{"formula": "CdZnO2", "sg": "I41/amd", "xc": "r2SCAN meta-GGA", "cell volume per atom [Å3/atom]": 11.6}
{"formula": "marcasite iron(II) disulfide", "xc": "GGA-PBEsol", "cell volume per atom [Å3/atom]": 13.0, "measured": "volume = 13.61 Å³/atom (diffraction)"}
{"formula": "TiNbC2", "sg": "P4/mmm, No. 123", "xc": "r2SCAN meta-GGA", "cell volume per atom [Å3/atom]": 10.7}
{"formula": "D019 Ti3In", "sg": "P6_3/mmc, No. 194", "xc": "GGA-PBEsol", "cell volume per atom [Å3/atom]": 17.5}
{"formula": "wurtzite zinc sulphide", "xc": "r2SCAN meta-GGA", "cell volume per atom [Å3/atom]": 19.6, "measured": "volume = 19.81 Å³/atom (diffraction)"}
{"formula": "LaCu2Si2", "sg": "I4/mmm, No. 139", "xc": "MACE-MPA-0 (machine-learned potential)", "cell volume per atom [Å3/atom]": 17.3}
{"formula": "CsK3H4", "sg": "Pm-3m, No. 221", "xc": "r²SCAN+D3(BJ)", "cell volume per atom [Å3/atom]": 25.1}
{"formula": "HfRh3", "sg": "Pm-3m", "xc": "GGA-PBEsol", "cell volume per atom [Å3/atom]": 14.7, "measured": "volume = 14.96 Å³/atom (diffraction)"}
{"formula": "antiperovskite Sc3InC", "xc": "r2SCAN meta-GGA", "cell volume per atom [Å3/atom]": 18.7}
{"formula": "Al2Ti", "sg": "Immm, No. 71", "xc": "DFT-LDA", "cell volume per atom [Å3/atom]": 15.6, "measured": "Al2Ti (Cmmm): volume = 16.09 Å³/atom (diffraction)"}
{"formula": "MoPt", "sg": "Pmma, No. 51", "xc": "r2SCAN meta-GGA", "cell volume per atom [Å3/atom]": 15.1}
{"formula": "AlPO4", "sg": "I-4", "xc": "SCAN", "cell volume per atom [Å3/atom]": 15.3, "measured": "AlPO4 (P3121): volume = 12.86 Å³/atom (diffraction)"}
{"formula": "TaNb", "sg": "P4/nmm", "xc": "GGA-PBEsol", "cell volume per atom [Å3/atom]": 17.6}
{"formula": "zincblende cadmium sulphide", "xc": "rSCAN", "cell volume per atom [Å3/atom]": 25.2, "measured": "volume = 24.81 Å³/atom (diffraction)"}
{"formula": "B2 NiAl", "sg": "Pm-3m", "xc": "vdW-DF", "cell volume per atom [Å3/atom]": 12.7, "measured": "volume = 11.96 Å³/atom (diffraction)"}
{"formula": "Ti2AlC MAX phase", "xc": "GGA-PBE", "cell volume per atom [Å3/atom]": 14.0}